Calculated properties

r2SCAN run on trigonal ReRh2Ir2 [#156] finished: computed Eg = 0.00 eV
HSE06 run on cubic rubidium hexaiodoplatinate [#225] finished: computed Eg = 1.02 eV; vs measured: band gap = 1.33 eV (powder)
HSE06 run on monoclinic CsCdSbSe3 [#14] finished: computed Eg = 2.33 eV
HSE06 run on defect chalcopyrite cadmium gallium selenide finished: computed Eg = 2.28 eV; vs measured: band gap = 2.43 eV (defect chalcopyrite, 298 K)
r2SCAN+D4 run on GaAl3Sb4 [P-43m] finished: computed Eg = 0.79 eV
r2SCAN run on RbAcMo2O8 [I4/m] finished: computed Eg = 4.13 eV
DD-RSH-CAM with spin-orbit coupling run on La2HfSe5 [Pnma] finished: computed Eg = 1.34 eV
TASK run on tetragonal Cs3BrCl2 [#123] finished: computed Eg = 7.01 eV
r2SCAN run on ZrMoP [P-62m] finished: computed Eg = 0.00 eV
HSE06 run on cubic NaBaH3 [#221] finished: computed Eg = 3.14 eV
r2SCAN run on tetragonal RbLaMo2O8 [#82] finished: computed Eg = 3.85 eV
HSE06 run on tetragonal potassium lead chloride [#140] finished: computed Eg = 4.65 eV; vs measured: KPb2Cl5 (monoclinic, P21/c): band gap = 4.79 eV
r2SCAN run on KSbO3-type potassium bismuthate finished: computed Eg = 1.17 eV; vs measured: KBiO3 (phase not stated): band gap = 2.04 eV
HSE06 run on tetragonal CaBeH4 [#88] finished: computed Eg = 4.00 eV
r2SCAN run on orthorhombic ThRhC2 [#38] finished: computed Eg = 0.00 eV
r2SCAN run on orthorhombic Zr2GeAs3 [#26] finished: computed Eg = 0.00 eV
r2SCAN run on orthorhombic ErTcSi [#62] (remark: 4f levels left out) finished: computed Eg = 0.00 eV
r2SCAN run on LaTaC2 [C2/m] finished: computed Eg = 0.00 eV
HSE06 run on trigonal K2BaO2 [#164] finished: computed Eg = 3.76 eV
HSE06 run on CsSrF3 [Pm-3m] finished: computed Eg = 8.39 eV
GW (G0W0 from r2SCAN) run on rhombohedral Na3Sc2O4F [#166] finished: computed Eg = 7.11 eV
r2SCAN+rVV10 run on NaSnBr3 [R-3] finished: computed Eg = 2.98 eV
HSE06 run on monoclinic zinc molybdate [#13] finished: computed Eg = 3.54 eV; vs measured: band gap = 3.22 eV (wolframite)
r2SCAN+rVV10 run on tetragonal bismuth oxychloride [#129] finished: computed Eg = 2.98 eV; vs measured: band gap = 3.2 eV (approximate value)